| Crystal | Space group | System | Method | Remark | Result | measured |
|---|---|---|---|---|---|---|
| BaCa<sub>3</sub>Mg<sub>8</sub>N<sub>8</sub> | P-3m1 | - | r²SCAN | - | electronic permittivity by r2SCAN 5.44 | - |
| La<sub>5</sub>Au<sub>2</sub>Bi<sub>3</sub>Sb<sub>2</sub> | P-3m1 | - | r²SCAN+D4 | - | volume 31.5 Å³ per atom | - |
| SbB7O12 | P1 | - | HSE06 | - | calculated band gap 6.21 eV | - |
| AcTh<sub>2</sub>Ru<sub>3</sub> | Pmmn | - | r²SCAN | - | bulk modulus 87 GPa | - |
| Rb<sub>2</sub>CdO<sub>2</sub> | I4/mmm | - | r²SCAN | - | bulk modulus 29 GPa | - |
| LaY<sub>3</sub>O<sub>6</sub> | R3 | - | HSE06 | - | calculated band gap 5.73 eV | - |
| Ba<sub>5</sub>Bi<sub>2</sub>Te<sub>2</sub> | R3 | - | r²SCAN+rVV10 | - | density 5.86 g/cm³; energy above competing phases 56 meV/atom; cohesive energy 3.93 eV/atom | - |
| NiPt<sub>2</sub>P<sub>6</sub> | P-3 | - | HSE06 | - | calculated band gap 0.21 eV | - |
| Ba<sub>2</sub>Ta<sub>2</sub>O<sub>7</sub> | Immm | (001)-oriented surface | r²SCAN | - | surface energy 0.60 J/m² | - |
| MgZnSi<sub>2</sub>P<sub>4</sub> | I-4 | - | DD-RSH-CAM with spin-orbit coupling | - | calculated band gap 2.19 eV | - |
| YBi3O9 | P-31m | - | r²SCAN+rVV10 | - | formation energy -1.40 eV per atom | - |
| CaY<sub>12</sub>Zr<sub>2</sub>TcO<sub>24</sub> | R-3 | - | r²SCAN | - | volume 14.5 Å³ per atom | - |
| Ba3SbBO3 | P63/mmc | interstitial H | r²SCAN, against HSE06's band edges | - | defect's donor level, below the conduction-band bottom 1.33 eV; defect's acceptor level, above the valence-band top 1.05 eV; defect's deepest level, from the nearer band edge 1.05 eV; formation energy of interstitial H⁺ at the valence-band top 0.42 eV | - |
| Na<sub>2</sub>Mn<sub>13</sub>Ge<sub>3</sub> | I4/mmm | - | r²SCAN | - | shear modulus 31 GPa; Young's modulus 78 GPa | - |
| Sc3Zr6C8 | P-31m | - | r²SCAN | - | density 5.44 g/cm³; energy above competing phases 61 meV/atom; cohesive energy 7.13 eV/atom; states at Fermi level 0.13 per eV per atom | - |
| AgHgCdInSe<sub>4</sub> | I-4 | - | r²SCAN+rVV10 | - | shear modulus 13 GPa; Young's modulus 36 GPa | - |
| NaBa<sub>2</sub>AlO<sub>4</sub> | P2<sub>1</sub>3 | - | r²SCAN | - | calculated least direct gap 3.49 eV | - |
| AgSr2AsTe | P63/mmc, no. 194 | (10-11) facet | r²SCAN+rVV10 | may be polar | surface energy 0.87 J/m² | - |
| Ba<sub>2</sub>(O<sub>2</sub>)<sub>3</sub> | C2/m | - | r²SCAN | the magnetic order is undecided | net magnetic moment 0.12 μB per atom | - |
| Nb<sub>2</sub>W<sub>2</sub>O<sub>11</sub> | C2/m | (001)-oriented surface | r²SCAN+rVV10 | - | semilocal ionisation energy 9.08 eV; semilocal electron affinity 6.85 eV | - |
| Al3NbO4(PO4)2 | P-1 | - | r²SCAN | - | calculated least direct gap 4.08 eV | - |
| H<sub>2</sub>Si<sub>4</sub>C<sub>4</sub>O | R-3m | - | r²SCAN | - | formation energy -0.62 eV per atom | - |
| MgAl<sub>2</sub>C<sub>2</sub> | P4<sub>2</sub>/nmc | - | HSEsol | - | volume 12.7 Å³ per atom | MgAl2C2 (P-3m1): volume = 11.49 Å³/atom (298 K, diffraction) |
| ZnSbO<sub>3</sub>F | Cm | - | r²SCAN+rVV10 | - | shear modulus 75 GPa; Young's modulus 198 GPa | - |
| NaYS<sub>4</sub> | P4/nbm | - | rev-vdW-DF2 | - | net magnetic moment 0.00 μB per atom | - |
| Ba<sub>2</sub>LaIn<sub>4</sub>B<sub>4</sub>N<sub>4</sub> | R3m | - | r²SCAN | - | formation energy -0.97 eV per atom | - |
| ZnGa2SnAs2P2 | C2 | - | r²SCAN+rVV10 | - | static permittivity that screens a point charge 13.1 | - |
| Tl<sub>3</sub>VO<sub>4</sub> | Imm2 | (011)-oriented surface | r²SCAN+rVV10 | - | surface energy 0.38 J/m² | - |
| Mg15InSn15BP32 | P1 | - | r²SCANh | - | net magnetic moment 0.00 μB per atom | - |
| LaCuO<sub>3</sub> | R-3c | point defect V<sub>O</sub><sup>0</sup>, in the oxygen-rich limit | r²SCAN | - | formation energy 1.49 eV | - |
| Sr16Bi7PdSc7HfO48 | P-1 | (100) surface | r²SCAN | may be polar | surface energy 1.30 J/m² | - |
| Bi<sub>3</sub>GeVMoO<sub>12</sub> | P1 | - | r²SCAN | - | formation energy -1.86 eV per atom | - |